Computed values

Q: What does r2SCAN give for TlAg<sub>2</sub>VO<sub>4</sub> in I-42m?
A: The theoretical band gap E<sub>g</sub> is 1.88 eV.

Task: estimate the HSE06+D3 result for CuGaSi<sub>2</sub>P<sub>4</sub> in I-42m.
Answer: theoretical band gap E<sub>g</sub> 1.18 eV

Q: What does HSE06+D3 give for ScI3 in P63/mmc?
A: The theoretical band gap E<sub>g</sub> is 2.05 eV.

Task: estimate the HSE06 result for CuMgI<sub>3</sub> in P-3m1.
Answer: theoretical band gap E<sub>g</sub> 3.11 eV

Q: What does r2SCAN give for rubidium tellurite in C2/m?
A: The theoretical band gap E<sub>g</sub> is 3.96 eV.

Task: estimate the r2SCAN+rVV10 result for RbKSe in F-43m.
Answer: theoretical band gap E<sub>g</sub> 2.27 eV

Task: estimate the r2SCAN+rVV10 result for ScZr<sub>2</sub>Cl<sub>7</sub> in P312.
Answer: theoretical band gap E<sub>g</sub> 0.00 eV

Q: What does r2SCAN give for Mg<sub>2</sub>Ni<sub>6</sub>B in P4/mmm?
A: The theoretical band gap E<sub>g</sub> is 0.00 eV.

Q: What does HSE06 give for Rb<sub>2</sub>LiAgCl<sub>4</sub> in I-42d?
A: The theoretical band gap E<sub>g</sub> is 4.99 eV.

Q: What does HSE06 give for perovskite YGaO3 in Pnma?
A: The theoretical band gap E<sub>g</sub> is 5.82 eV.

Q: What does HSE06 give for K<sub>3</sub>TaTe<sub>4</sub> in I-43m?
A: The theoretical band gap E<sub>g</sub> is 1.86 eV.

Q: What does PBE0 give for cubic K<sub>2</sub>LiAlF<sub>6</sub>?
A: The theoretical band gap E<sub>g</sub> is 10.79 eV.

Task: estimate the r2SCAN+rVV10 result for Sr<sub>3</sub>La<sub>2</sub>I<sub>6</sub>Br<sub>6</sub> in P6/m.
Answer: theoretical band gap E<sub>g</sub> 2.77 eV

Task: estimate the HSE06 result for BaGeN<sub>2</sub> in I-42d.
Answer: theoretical band gap E<sub>g</sub> 3.69 eV

Task: estimate the r2SCAN result for La<sub>2</sub>Rh<sub>4</sub>As<sub>3</sub>P in P-4m2.
Answer: theoretical band gap E<sub>g</sub> 0.00 eV

Task: estimate the r2SCAN+rVV10 result for Zr5Sb3 in P63/mcm (no spin).
Answer: theoretical band gap E<sub>g</sub> 0.00 eV
As measured, Zr5Sb3 (P63/mcm) has a band gap of 0 eV (metallic, no gap).

Task: estimate the HSE06 result for ZrO(CN<sub>2</sub>) in Imm2.
Answer: theoretical band gap E<sub>g</sub> 3.60 eV

Q: What does r2SCAN0 give for LiRaF<sub>3</sub> in P4/nmm?
A: The theoretical band gap E<sub>g</sub> is 9.87 eV.

Task: estimate the HSE06 result for Fr<sub>2</sub>MgSnTe<sub>4</sub> in C2/c.
Answer: theoretical band gap E<sub>g</sub> 1.35 eV

Q: What does r2SCAN+D4 give for SiNH<sub>6</sub>F<sub>2</sub> in P-3?
A: The theoretical band gap E<sub>g</sub> is 6.06 eV.

Q: What does HSE06 give for (H2S)(Br2) in Imm2?
A: The theoretical band gap E<sub>g</sub> is 1.96 eV.

Task: estimate the HSE06 result for RbMoReAs<sub>2</sub> in P-6m2.
Answer: theoretical band gap E<sub>g</sub> 0.47 eV

Task: estimate the HSE06 result for CsSn<sub>2</sub>Se<sub>5</sub> in C2.
Answer: theoretical band gap E<sub>g</sub> 2.21 eV

Task: estimate the HSE06 result for Rb<sub>2</sub>CaSiS<sub>4</sub> in I-42m.
Answer: theoretical band gap E<sub>g</sub> 4.32 eV